Simulation summary

YRu$_{2}$GeP [I4mm], point defect Va$_{\mathrm{Ge}}^{0}$, 25-atom supercell, referenced to the pure elements / PET-OMat-S (machine-learned potential) / E$_{f}$: 3.30 eV
BaSr$_{2}$Cu [R3m], point defect K$_{\mathrm{Sr}}$ (site 2 of 2), 1/14 substitution / DFT-r2SCAN / substitution energy: 0.80 eV
InFeMn₂N [#123], neutral Vac_{Fe}, 30-atom supercell, referenced to the pure elements / DFT-PBEsol (remark: doubtful: it relaxed to a cell whose proportions differ from the given one's by over 8%) / E$_{f}$: 0.02 eV
Ti$_{7}$C$_{2}$N$_{5}$ [C2/m] / DFT-r2SCAN / unit cell dimension a: 10.00 Å / unit-cell edge length b: 3.016 Å / lattice parameter c: 9.053 Å / lattice angle β of the conventional cell: 95.80 deg
RbLi2F3 [Immm], (100) surface, 9.6 Å film / HISS / calculated bandgap: 8.47 eV
ordered Cd$_{0.2}$Zn$_{0.8}$Se$_{0.8}$Te$_{0.2}$ (1 0 0) [I-4m2], 4.1 Å thick film / DFT-r2SCAN / mean NN distance: 2.421 Å / z$_{max}$ − z$_{min}$ of the slab's atomic positions: 2.822 Å / shortest interatomic distance: 2.367 Å
IrCo2Cu2Al5 [C2/m] / DFT-PBEsol / E$_{form}$: -0.43 eV atom⁻¹
disilver tungstate [Pnnm], point defect Cd$_{\mathrm{Ag}}$ (site 3 of 4), 1/16 substitution / DFT-HSE06 (remark: doubtful: it relaxed to a cell whose proportions differ from the given one's by over 8%) / calculated largest energy gap near the Fermi level: 3.036 eV / calculated energy gap between occupied and unoccupied states: 0.000 eV [measured: undoped Ag2WO4 (Fd-3m): band gap = 3.21 eV (powder, diffuse reflectance)]
Ag$_{6}$Cu$_{5}$Al [Amm2], point defect Va$_{\mathrm{Ag}}^{0}$ (next to 6 Ag and 6 Cu), 36-atom supercell, referenced to the pure elements / DFT-HSE06 (remark: doubtful: it includes the strain energy of another functional's geometry) / E$_{f}$: 0.79 eV
ordered La$_{3}$In$_{0.75}$Al$_{0.25}$ [P4/mmm], point defect Ca$_{\mathrm{La}}$ (site 3 of 5), 1/24 substitution / DFT-r2SCAN / near-Fermi-level density of states (DOS, window half-width ≈ 0.4 eV): 1.142 states/eV per atom
Cs$_{2}$CaI$_{4}$ (1 0 0) [I4/mmm], 12.1 Å thick film / DFT-r2SCAN / surface energy σ: 0.12 J m⁻²
Ra$_{2}$SrPtO$_{6}$ (1 1 0) [Fm-3m], 9.1 Å thick film / HSE03 / calculated bandgap: 0.00 eV
Ga3AlSe4 [P3m1], As substituting for Se (site 5 of 8), 1 in 24 / r²SCAN0 (remark: doubtful) / total spin magnetic moment of the cell: 0.500 μB / max. atomic spin moment m$_{s}$: 0.152 μB
alpha-diplatinum silicide, point defect Mn$_{\mathrm{Si}}$, 1/8 substitution / r²SCAN+rVV10 (remark: doubtful: the cell's symmetry or starting geometry may have kept it from a lower structure) / near-Fermi-level density of states (DOS, window half-width ≈ 0.4 eV): 0.333 states/eV per atom
TaIr$_{2}$ (0 1 0) [Cmmm], 18.0 Å thick film / DFT-PBEsol / near-Fermi-level density of states (DOS, window half-width ≈ 0.2 eV): 0.565 states/eV per atom
β-iron(II) sulphate, point defect Li$_{\mathrm{i}}^{0}$, 48-atom supercell / DFT-PBEsol / total spin magnetic moment of the cell: 31 μB / max. atomic spin moment m$_{s}$: 3.349 μB
Mg$_{4}$RhPd$_{2}$Au (11-20) [R-3m], 8.9 Å thick film / DFT-r2SCAN / surface energy σ: 1.22 J m⁻²
Sr3Pt4Al4 [I-42m], neutral Pt-on-Al antisite, 33-atom cell / DFT-r2SCAN / near-Fermi-level density of states (DOS, window half-width ≈ 0.4 eV): 0.405 states/eV per atom
half-Heusler TiPtGe [F-43m], point defect Na$_{\mathrm{Ti}}$, 1/8 substitution / DFT-r2SCAN / substitution energy: 3.32 eV
MgSn$_{7}$O$_{8}$ [Amm2], 2D slab, 2-layer stack / sX-LDA (remark: doubtful) / IP: 4.82 eV
Ti$_{5}$NbNi$_{6}$Ag$_{3}$ [Cm], pair in the close arrangement / DFT-r2SCAN (remark: doubtful: it includes the strain energy of another functional's geometry) / pair binding energy (negative = bound): 0.025 eV
dinickel boride [I4/mcm] / AM05 / near-Fermi-level density of states (DOS, window half-width ≈ 0.4 eV): 0.651 states/eV per atom
Sr$_{2}$Ag$_{3}$Zn [Fmmm] / DFT-r2SCAN / near-Fermi-level density of states (DOS, window half-width ≈ 0.4 eV): 0.494 states/eV per atom
NiCu$_{4}$Al$_{2}$ [R3m] / DFT-r2SCAN / unit cell dimension a: 2.645 Å / lattice parameter c: 42.45 Å / crystal density: 7.108 g cm⁻³ / mean NN distance: 2.510 Å / shortest interatomic distance: 2.433 Å
Ba$_{3}$Ti$_{2}$O$_{7}$ [I4/mmm] / DFT-HSE06 / unit cell dimension a: 3.990 Å / lattice parameter c: 21.29 Å / crystal density: 6.071 g cm⁻³ / mean NN distance: 2.168 Å / mean Ba–neighbor distance (9 nearest neighbors): 2.800 Å
ordered Hg$_{0.5}$Zn$_{0.5}$S$_{0.5}$Se$_{0.5}$ [Cm] / Stillinger-Weber (force field) / G$_{Hill}$: 25.68 GPa / Hill Young's modulus E$_{H}$: 68.65 GPa / isotropic Poisson ratio (VRH): 0.337 / v$_{L}$ (polycrystal): 3.985 km s⁻¹ / v$_{t}$ (polycrystal): 1.978 km s⁻¹ / Debye temperature derived from elastic moduli: 229.6 K
Sc3CoRh2Pt6 [C2/m] / r²SCAN+SOC / near-Fermi-level density of states (DOS, window half-width ≈ 0.4 eV): 0.643 states/eV per atom / max. atomic spin moment m$_{s}$: 2.044 μB / max. abs. orbital moment on a single atom: 0.054 μB
Ba6NiAu [P-31c] / MACE-MPA-0 (machine-learned potential) / lowest zone-center optical phonon frequency (negative if imaginary): 25.64 cm-1
RuIr$_{3}$Co, (001) slab, ca. 10 Å thick, in the ordered crystal's own setting, outermost Ir sites occupied by Cu / DFT (LDA) / net spin moment: 0.26 μ_B/atom
CdIn$_{2}$GeN$_{4}$ [I-42m], point defect Cd$_{\mathrm{i}}^{0}$, 32-atom supercell, referenced to the pure elements / DFT-r2SCAN (remark: doubtful) / E$_{f}$: 6.08 eV
La$_{6}$In$_{2}$Sb, (10-10) slab, ca. 8 Å thick, in the ordered crystal's own setting, outermost In sites occupied by Zn / DFT-HSE06 / near-Fermi-level density of states (DOS, window half-width ≈ 0.2 eV): 1.131 states/eV per atom
Rh$_{2}$Pt$_{7}$ (10-10) [P-31m], 12.4 Å thick film / PET-MAD-S 1.6 (machine-learned potential) / surface energy σ: 2.17 J m⁻²